HSE06@PBE run on trigonal InAl₅As₆ [P31m] finished: calculated band gap = 2.2 eV
PET-OMat-S (machine-learned potential) run on zinc-blende beryllium selenide finished: vL (polycrystal) = 5.875 km/s, transverse wave speed cT in a polycrystalline solid = 3.557 km/s, Debye temperature from elastic wave velocities = 452.0 K
PBEsol run on tetragonal Ga₂PtRh [P4/mmm] finished: theoretical density = 12.88 g/cc, average nearest-neighbor distance ⟨dNN⟩ = 2.629 Å, a-axis lattice constant = 3.131 Å, lattice parameter c = 5.752 Å, mean distance d_avg of the 14 nearest atoms from the Ga site = 2.814 Å
MACE-MPA-0 (machine-learned potential) run on tetragonal ZnCd₂S₃ [I4̄m2], +1% strain applied along the [100] axis finished: volume = 24 Å^3/atom
PBEsol run on orthorhombic SnGeSi₂S₈ [Imm2] finished: theoretical density = 3.600 g/cc, average nearest-neighbor distance ⟨dNN⟩ = 2.276 Å, a-axis lattice constant = 8.152 Å, b-axis length = 8.204 Å, lattice parameter c = 6.951 Å, mean distance d_avg of the 3 nearest atoms from the S site = 2.400 Å
MACE-MPA-0 (machine-learned potential) run on orthorhombic BiCuH₄ [Cmmm] (remark: doubtful: it includes the strain energy of another functional's geometry) finished: formation energy from the elements = 0.4 eV/atom
PBE run on orthorhombic Ni₅CuFe₂ [Pmmm] finished: formation energy from the elements = 0.0 eV/atom
MACE-MPA-0 (machine-learned potential) run on monoclinic KCsH₄SO₅ [Cm] finished: formation energy from the elements = -1.5 eV/atom
PBEsol run on orthorhombic ordered W₀.₆Mo₀.₄ [Fmmm] finished: average DOS within approximately ±0.2 eV of the Fermi level = 0.536 states/eV per atom
MS2 run on δ-yttrium dihydride [Fm3̄m] finished: volume = 12 Å^3/atom [measured: volume 11.71 Å³/atom (diffraction)]
PBE+U run on monoclinic Co₂Mn₅BiO₁₂ [C2/m] finished: formation energy from the elements = -1.8 eV/atom
PBE run on perovskite potassium nickel trifluoride [Pm3̄m] finished: volume = 13 Å^3/atom